Computed values

## orthorhombic Si₄C₃Ge (Pmc2₁)
r2SCAN results
volume: 12 Å³/atom

## monoclinic hafnium palladium silicide (Hf₂PdSi₂) (C2/m), As substituting for Si (next to 5 Hf, 3 Pd and 1 Si), 1 in 12
r2SCAN results
lattice parameter along the a axis: 10.22 Å
b: 3.910 Å
lattice parameter c: 9.449 Å
average nearest-neighbor distance at the 9-coordinate dopant site: 2.675 Å
change in average atomic volume: 0.513 %

## Nb4CoNi5Al2 (Amm2)
HSE06 results
density of states N(E) averaged over approximately EF ± 0.4 eV: 0.851 states/eV per atom

## monoclinic WMoSe₂Te₂ (C2/m), freestanding sheet, 1 layer
r2SCAN+D3(BJ) results
heat of formation: -0.3 eV atom⁻¹

## Ti4NiZn (P4/mmm)
r2SCAN results
lattice parameter along the a axis: 2.981 Å
lattice parameter c: 10.30 Å
calculated density: 5.723 g/cm^3
nearest-neighbor distance averaged over all atoms: 2.681 Å
minimum distance between any two atoms: 2.610 Å

## tetragonal Zr-Nb-Ga compound ZrNbGa (P4/nmm)
r2SCAN+D3(BJ)-ATM results
volume: 19 Å³/atom

## tetragonal W-Cr compound W₈Cr (I4/mmm)
PBEsol results
density of states N(E) averaged over approximately EF ± 0.4 eV: 0.542 states/eV per atom

## monoclinic Co-Ag-Cu-Al compound Co₂AgCu₂Al₅ (Cm)
HSE06 results
density of states N(E) averaged over approximately EF ± 0.2 eV: 0.244 states/eV per atom

## rhombohedral potassium iridium selenide (KIrSe₂) (R3̄m), (112̄0)-oriented surface, 11.6 Å film
LDA results
CBM depth below vacuum: 3.6 eV

## orthorhombic rubidium platinum telluride (Rb₂PtTe₂) (Immm), (100)-oriented surface, 4.0 Å film
HSE06 results
computed minimum direct energy gap: 0.767 eV

## CaLaAgSe3 (Cmcm), neutral Se-on-Ag antisite, 36-atom cell, from the pure elements
PET-OMat-S (machine-learned potential) results
remark: doubtful: the cell's symmetry or starting geometry may have kept it from a lower structure
E_f: 1.1 eV

## monoclinic copper tin gallium oxide (CuSn₂GaO₄) (C2/m), neutral Cu-site vacancy, 32-atom cell, from the pure elements
MACE-MPA-0+D3(BJ) (machine-learned potential) results
E_f: 0.3 eV

## hexagonal titanium iridium germanide (TiIrGe) (P6̄m2)
PET-MAD-S 1.6 (machine-learned potential) results
volume: 15 Å³/atom

## triclinic Ga₃AlAs₂Sb₂ (P1), Sn substituting for Ga (site 2 of 3), 1 in 12
r2SCAN results
lattice parameter along the a axis: 4.231 Å
b: 7.306 Å
lattice parameter c: 7.292 Å
average nearest-neighbor distance at the 4-coordinate dopant site: 2.734 Å
change in average atomic volume: 2.265 %

## trigonal strontium tin selenide (SrSn₂Se₃) (P3̄m1), As substituting for Se (next to 6 Sn), 1 in 12
LDA results
remark: doubtful: it includes the strain energy of another functional's geometry
substitution energy E_sub: 1.2 eV

## triclinic Cs₂Al₂P₂O₉ (P1̄)
PBEsol results
computed largest Eg near the Fermi energy: 4.989 eV
computed energy gap between occupied and unoccupied states: 4.989 eV

## Pt3NiAl2 (C2/m), Ag substituting for Pt (next to 6 Al, 2 Ni and 4 Pt), 1 in 18
SOGGA results
substitution energy E_sub: 1.4 eV

## KTaO3 (C2/m), Hf substituting for Ta, 1 in 6
PBEsol results
net magnetic moment of the simulation cell (spin only): 1 μ_B
maximum site-projected spin moment: 0.427 μ_B

## InBi3SSeTe4 (Cm)
LDA results
heat of formation: -0.2 eV atom⁻¹

## Cr3Si-type V₃Au
LDA results
density of states N(E) averaged over approximately EF ± 0.4 eV: 1.404 states/eV per atom

## tetragonal titanium iridium germanide (Ti₂IrGe₂) (P4/mnc), (100)-oriented surface, 9.6 Å film
HSE06 results
computed Eg: 0.0 eV

## orthorhombic Ru-Co-Pt-Al compound Ru₂CoPtAl₄ (Cmmm), neutral Co-site vacancy, 32-atom cell
r2SCAN results
mean radial shift ⟨Δr⟩ of the defect's first neighbours (negative if inward): -0.018 Å
largest displacement of a host atom: 0.057 Å

## cubic strontium gadolinium oxide (SrGd₂O₄) (Fd3̄m), neutral Gd on the Sr site, 28-atom cell, from the pure elements
SevenNet-l3i5 (machine-learned potential) results
E_f: -0.3 eV

## cubic strontium yttrium oxide (SrY₂O₄) (Fd3̄m), Ca substituting for Y, 1 in 8
r2SCAN-L results
remark: doubtful: it includes the strain energy of another functional's geometry
substitution energy E_sub: 4.0 eV

## Na2MgH4S2O8 (P-1)
r2SCAN+D3(BJ) results
computed largest Eg near the Fermi energy: 5.751 eV
computed energy gap between occupied and unoccupied states: 5.751 eV

## monoclinic Bi₃SbS₂Te₄ (Pm), freestanding sheet, 1 layer
rVV10 results
energy of cleavage: 0.4 J m⁻²

## tetragonal iridium oxide (IrO₂) (P4₂/mnm)
PET-OMat-S (machine-learned potential) results
volume: 11 Å³/atom
observed: volume = 10.68 Å³/atom (diffraction)

## strontium iridium oxide (Sr₂IrO₃), (100)-oriented film, about 7 Å thick (on the ordered crystal's own axes), with Cu for the outermost Ir
PBEsol+DMFT results
remark: doubtful: the result may have an error that comes from the set-up or the analysis
max. long-lived d moment (PM state): 0.056 μ_B
maximum instantaneous local moment of a d shell: 0.339 μ_B
effective mass enhancement: 1.020

## hexagonal TaMo₂CN₂ (112̄0) surface (P6̄m2), 8.7 Å film
r2SCAN results
γ_surf: 3.1 J m⁻²

## monoclinic ScBi₂S₄Cl (010) surface (C2/m), 7.8 Å film
PBEsol results
γ_surf: 0.5 J m⁻²

## orthorhombic platinum boride (Pt₂B) (Pnnm), (010)-oriented surface, 11.2 Å film
r2SCAN+SOC results
computed Eg: 0.0 eV

## orthorhombic Y-Co-In compound Y₂CoIn₈ (Cmmm)
r2SCAN results
lattice parameter along the a axis: 6.444 Å
b: 6.475 Å
lattice parameter c: 12.08 Å